intermetallic TiTaRe2Mo4 in R-3m, rhombohedral by PET-MAD-S 1.6 (machine-learned potential) → volume per atom 15.6 Å³/atom
calcium iron silicide CaFe2Si2 in I4/mmm, tetragonal, -1% [100] uniaxial strain by HSE12 (remark: doubtful) → volume per atom 17.1 Å³/atom
VW3GeSi7 in P4mm, tetragonal by vdW-DF3-opt2 → volume per atom 13.6 Å³/atom
Ga4N3As in Pmm2, orthorhombic by optB88-vdW → volume per atom 14.3 Å³/atom
silver zinc iodide AgZn2I5 in P1, triclinic, under an applied pressure of 4.5 GPa by r2SCAN → volume per atom 30.5 Å³/atom
lithium lanthanum arsenide Li3LaAs2 in P-3m1, trigonal by HSE06 → volume per atom 19.1 Å³/atom
Cs4TlF5 in I4 by PBEsol → volume per atom 25.4 Å³/atom
ScPt2Zn3 in P6/mmm by PBEsol → volume per atom 15.9 Å³/atom
cadmium mercury zinc selenide CdHgZn2Se4 in P3m1, trigonal, under an applied pressure of 4 GPa by HSE06 → volume per atom 24.5 Å³/atom
enargite-type copper thiophosphate, (010) biaxial strain, ε = -1% by PET-OMAD-S (machine-learned potential) → volume per atom 16.5 Å³/atom [experiment: unstrained Cu3PS4 (Pmn21): volume 17.52 Å³/atom (diffraction)]
Mg2NiAl3 in P63/mmc by optB86b-vdW → volume per atom 16.3 Å³/atom
scandium aluminum nitride Sc5AlN6 in Cmmm, orthorhombic by HSE06 → volume per atom 10.9 Å³/atom
zirconium aluminum silicide ZrAl2Si in I4/mmm, tetragonal by PBEsol → volume per atom 16.5 Å³/atom
RbNiAsF6 in P3 by r2SCAN+rVV10 → volume per atom 16.4 Å³/atom
intermetallic Au2Na5Ag in P-4m2, tetragonal by r2SCAN → volume per atom 21.8 Å³/atom
yttrium niobium nitride YNbN2 in P63/mmc, hexagonal, (0001) biaxial strain, ε = +3% by HSE06 → volume per atom 12.5 Å³/atom
indium aluminum nitride In2AlN3 in P-3m1, trigonal by r2SCAN → volume per atom 11.2 Å³/atom
γ-CuTi in P4/nmm, tetragonal by optB88-vdW → volume per atom 14.3 Å³/atom [experiment: volume 14.22 Å³/atom (diffraction)]
intermetallic Ni2CuGa4 in I4/mmm, tetragonal by PBEsol → volume per atom 13.5 Å³/atom
intermetallic MnPtNi2 in C2/m, monoclinic by SevenNet-0 (machine-learned potential) → volume per atom 12.5 Å³/atom
Zn2Rb2H4ClF in I4/mmm, tetragonal by SG4 → volume per atom 15.1 Å³/atom
cesium gallium selenide CsGaSe2 in C2/c, monoclinic by r2SCAN → volume per atom 35.0 Å³/atom
Y2W2O9 in P-1 by MACE-MPA-0+D3(BJ) (machine-learned potential) → volume per atom 12.7 Å³/atom
SrN3F in P21/m by PET-MAD-S 1.6+D3(BJ) (machine-learned potential) → volume per atom 14.3 Å³/atom